DFT results

Within CHGNet 0.3.0 (machine-learned potential), YAgO2 in P6_3/mmc (at 12 GPa) is found to have an average volume per atom of 15.4 Å³ per atom.
GeSbO2I in I4mm was studied in LDA, where its calculated bandgap energy equals 1.10 eV.
NaLi2Sb in R3m was studied in M11, where its calculated minimum vertical band gap equals 4.769 eV.
In3Ga3P5Bi in Cm was studied in PET-OMAD-S+D3(BJ) (machine-learned potential), where its incompressibility equals 67 GPa.
Within PET-OMat-S (machine-learned potential), InGa2Al2P5 in R3m (remark: without LO-TO splitting) is found to have a highest-frequency Γ mode without LO–TO splitting of 444 1/cm.
Within GW (G0W0@r2SCAN), Ba3SrZn2As2Sb2 in Pm is found to have a calculated bandgap energy of 1.06 eV.
Cs2NaInBr2Cl4 in I4/mmm was studied in PBEsol, where its average volume per atom equals 30.7 Å³ per atom.
B1 scandium monoselenide was studied in r2SCAN, where its formation energy per atom equals -1.82 eV/atom.
InTeS in Cmcm (at 3 GPa) was studied in r2SCAN, where its average volume per atom equals 25.2 Å³ per atom.
SnPbGe2Te6 in P312 (-0.5% biaxial strain in the (0001) plane) was studied in HSE06, where its density of states N(E) averaged over approximately EF ± 0.2 eV equals 0.194 states/eV per atom.
Within PBEsol, AuIn4 in Ccce is found to have an average volume per atom of 24.2 Å³ per atom.
Within r2SCAN+rVV10, Pb4SSeTe2 in Pm (remark: doubtful) is found to have an electron band mass of 0.95 m_e.
ullmannite-type IrBiTe was studied in LDA (remark: doubtful: it includes the strain energy of another functional's geometry), where its formation energy per atom equals -0.24 eV/atom.
InGaAl2N4 in C2/m (at 8 GPa) was studied in PBEsol, where its frequency of the lowest Γ-point optical mode (negative values denote imaginary frequencies) equals 153.5 1/cm.
magnesium orthostannate (Mg2SnO4) in C2/m was studied in r2SCAN, where its mean Sn-site bond distance (CN = 6) equals 2.090 Å.
Al7P2As3Bi2 in R3m was studied in r2SCAN (remark: doubtful: the gap is so narrow that the bands may be crossed or inverted), where its calculated minimum vertical band gap equals 0.316 eV.
Within rev-vdW-DF2, NbSe2H in R3m is found to have an elastic constant C13 of 12.24 GPa, an elastic constant C33 of 43.12 GPa, an elastic constant C44 of 12.93 GPa and a Hill-averaged Poisson ratio of 0.238.
VPd in Pmma was studied in r2SCAN, where its density of states N(E) averaged over approximately EF ± 0.2 eV equals 1.200 states/eV per atom and its average Fermi velocity equals 2.888 10⁵ m/s.
Within vdW-DF-cx, WNbMo3 in R3m is found to have a formation energy per atom of -0.07 eV/atom.
K2CdCl2Br2 in I4/mmm was studied in SOGGA, where its formation energy per atom equals -1.51 eV/atom.
Within MACE-MPA-0+D3(BJ) (machine-learned potential), Mg2CdZn3Te6 in P3m1 (remark: without LO-TO splitting) is found to have a highest-frequency Γ mode without LO–TO splitting of 272 1/cm.
Within optB88-vdW, Cs2MgCl4 in I4/mmm (on the lattice of Cs2CdCl4) is found to have a calculated minimum vertical band gap of 4.734 eV.
Within r2SCAN, ThIn2F6 in P-62m is found to have a formation energy per atom of -3.23 eV/atom.
Within MS0, ScAlN2 in P3m1 (-1.6% biaxial strain in the (0001) plane) is found to have a total energy per atom referenced to zero strain of 5.470 meV/atom and a mean biaxial stress (tension positive) of -4.186 GPa.
When MgAl2O4 (Fd-3m) is measured, the volume is 9.45 Å³/atom (diffraction). Within r2SCAN, MgAl2O4 spinel in Fd-3m is found to have an average volume per atom of 9.4 Å³ per atom.
Within vdW-DF-cx, BePbSn2Te4 in P2/m is found to have a density of states N(E) averaged over approximately EF ± 0.2 eV of 0.105 states/eV per atom.
Within PBEsol, V3W5 in Im-3m (+0.75% biaxial strain in the (110) plane) is found to have a density of states N(E) averaged over approximately EF ± 0.2 eV of 0.548 states/eV per atom, a total energy per atom referenced to zero strain of 2.219 meV/atom and a mean biaxial stress (tension positive) of 3.162 GPa.
Within r2SCAN, WPt2Cu in Pmmm is found to have an a of 2.752 Å, a cell parameter along the b axis of 3.867 Å, a cell length c of 5.420 Å, a density of 18.35 g/cm³ and an average nearest-neighbor distance of 2.707 Å.
Mg2CdHg4S7 in R3m (+0.5% biaxial strain in the (0001) plane) was studied in r2SCAN (remark: without LO-TO splitting), where its highest-frequency Γ mode without LO–TO splitting equals 378 1/cm.
InGa2NSb2 in Cm was studied in PBEsol, where its calculated bandgap energy equals 0.00 eV.
Ga3N2As in P3m1 (+1% biaxial strain in the (10-10) plane) was studied in HSE06, where its calculated bandgap energy equals 0.00 eV.
As measured, BaTiO3 (R3m) has a volume of 12.83 Å³/atom (diffraction). Within MACE-MPA-0 (machine-learned potential), rhombohedral BaTiO3 in R3m is found to have an average volume per atom of 13.5 Å³ per atom.